Computed values

We ran r2SCAN meta-GGA on a neutral vacant nitrogen site (VN) (site 1 of 6) in monoclinic GaAl<sub>2</sub>N<sub>3</sub> (Cm) (36 atoms per supercell) and found that its calculated widest gap near the Fermi level is 2.271 eV and its calculated gap between filled and empty levels is 0.308 eV. Experiment gives GaAl2N3 (alloy, P63mc) a band gap of 4.87 eV (film, optical transmittance and reflectance).
When In3GaSe2S2 (P3m1) is calculated with PBE0, the calculated widest gap near the Fermi level is 2.032 eV and the calculated gap between filled and empty levels is 2.032 eV.
When rhombohedral magnesium aluminium oxide (R3m) is calculated with GGA-PBE, the calculated widest gap near the Fermi level is 4.403 eV and the calculated gap between filled and empty levels is 4.403 eV.
We ran GGA-PBEsol on a bismuth substitutional on tellurium (BiTe) in hexagonal zinc telluride (P6<sub>4</sub>22) (x_Bi = 8.33%) and found that its calculated widest gap near the Fermi level is 0.240 eV and its calculated gap between filled and empty levels is 0.000 eV. When undoped ZnTe (F-43m) is measured, the band gap is 2.26 eV.
We ran HSE06@PBE on SnSSe (P21/m) and found that its calculated widest gap near the Fermi level is 1.209 eV and its calculated gap between filled and empty levels is 1.209 eV. As measured, SnSSe (alloy, P-3m1) has a band gap of 1.59 eV (nanostructure, diffuse reflectance).
When a neutral Ge interstitial in Ge3N4 (I-43d) (28-atom cell) is calculated with mBJ, the calculated widest gap near the Fermi level is 1.050 eV and the calculated gap between filled and empty levels is 1.050 eV.
When a neutral vacant indium site (VIn) (site 3 of 3) in monoclinic In<sub>3</sub>Al<sub>5</sub>Sb<sub>8</sub> (Pm) (32 atoms per supercell) is calculated with GGA-PBEsol, the calculated widest gap near the Fermi level is 0.455 eV and the calculated gap between filled and empty levels is 0.000 eV.
When Tl4GeSnF12 (P-3m1) is calculated with GGA-PBE, the calculated widest gap near the Fermi level is 4.115 eV and the calculated gap between filled and empty levels is 4.115 eV.
We ran PBEsol0 on vacancy-ordered double perovskite rubidium chloroplatinate (remark: doubtful) and found that its calculated widest gap near the Fermi level is 3.976 eV.
When a neutral gallium-on-scandium antisite (GaSc) in trigonal ScGaAlN<sub>3</sub> (P3m1) (24 atoms per supercell) is calculated with HSE06 hybrid DFT, the calculated widest gap near the Fermi level is 2.338 eV and the calculated gap between filled and empty levels is 2.338 eV.
We ran GGA-PBEsol on N substituting for O in α-quartz GeO2 (P3221) (16.7% N) (remark: doubtful) and found that its calculated widest gap near the Fermi level is 1.527 eV. Experiment gives undoped GeO2 (hexagonal, quartz type, P3121) a band gap of 6.6 eV.
We ran HSE06 hybrid DFT on orthorhombic magnesium germanium diphosphide (Pna2<sub>1</sub>) and found that its calculated widest gap near the Fermi level is 2.158 eV and its calculated gap between filled and empty levels is 2.158 eV. As measured, MgGeP2 (sphalerite, F-43m) has a band gap of 2.0 eV.